Calculated properties

orthorhombic YAl2N3 [Cmc21], (110) surface, t_film = 10.0 Å; HSE06; calculated bandgap 2.93 eV
tetragonal ordered Hf0.5Ti0.5O2 [I-4m2], (100) surface, t_film = 5.8 Å; r2SCAN; calculated bandgap 3.05 eV; vs lab value: Hf0.5Ti0.5O2 (orthorhombic, Pbcn): optical gap 3.42 eV (film, annealed, indirect allowed transition, XPS Hf:Ti 0.38:0.62, optical absorption)
monoclinic Cd2SbPS6 [Cm], 2D sheet, 2L; PBE+D3; calculated bandgap 1.11 eV
rhombohedral lithium niobate [R3c], (11-20) surface, t_film = 5.1 Å; r2SCAN; calculated bandgap 3.97 eV; vs lab value: bulk LiNbO3 (R3c): optical gap 3.83 eV (optical absorption)
tetragonal HfZrGeTiO8 [I-4]; HSE06; calculated bandgap 3.93 eV
monoclinic In3PAsSb [Cm], (010) surface, t_film = 6.6 Å; HSE06; calculated bandgap 1.05 eV
rhombohedral Bi2SSe2 [R-3m], 2D sheet, thickness 1 layer; LDA; calculated bandgap 0.86 eV
orthorhombic BaFe2S3 [Cmcm], (110) surface, t_film = 13.2 Å; LDA (remark: doubtful); calculated bandgap 0.00 eV; vs lab value: bulk BaFe2S3 (Cmcm): band gap 0.16 eV (Arrhenius fit of resistivity)